Calculated properties

NaAg2InCl6 (R3) was studied in G0W0+BSE, where its refractive index n at 589 nm with electron-hole interaction equals 1.915.
FeRuRhGe (F-43m, cubic) was studied in SevenNet-0 (machine-learned potential), where its average volume per atom equals 13.7 Å3/atom.
Ca2ThS4 (Cmmm) (-4.5% uniaxial strain along [001]) was studied in HSE06, where its theoretical min. direct gap equals 3.440 eV.
Within LDA, RbCsY2Se4 (P-6m2) is found to have a theoretical min. direct gap of 2.404 eV.
copper germanium sulphide (Cu2GeS3) (Imm2, orthorhombic) (ε_[010] = -0.75%, uniaxial) was studied in HSE06, where its frequency of the lowest Γ-point optical mode (negative values denote imaginary frequencies) equals 68.83 cm-1.
HfCuSi2 (P4/nmm, tetragonal) was studied in HSE06 (remark: without LO-TO splitting), where its highest phonon wavenumber at q = 0 (without LO–TO splitting) equals 355 cm-1.
SnGeSeTe (P21/m, monoclinic) (ε_[010] = -1%, uniaxial) was studied in LDA, where its average volume per atom equals 26.4 Å3/atom.
Within MS0, Y2IrPdC (P4/mmm, tetragonal) is found to have an average volume per atom of 18.8 Å3/atom.
Be2Zn2Se3Te (R3m, rhombohedral) was studied in PET-OMAD-S (machine-learned potential), where its formation energy equals -0.59 eV/atom.
PdPtAuCu2 (Cm, monoclinic) (under an applied pressure of 5 GPa) was studied in r2SCAN (remark: without LO-TO splitting), where its highest phonon wavenumber at q = 0 (without LO–TO splitting) equals 218 cm-1.
B2 PdCu (Pm-3m, cubic) was studied in OFR2, where its theoretical energy gap equals 0.00 eV. Experiment gives PdCu (Pm-3m) a band gap of 0 eV (metallic, no gap).
CdGaF6 (R-3, rhombohedral) was studied in PBEsol, where its DOS near EF (about ±0.2 eV) equals 1.275 states/eV per atom.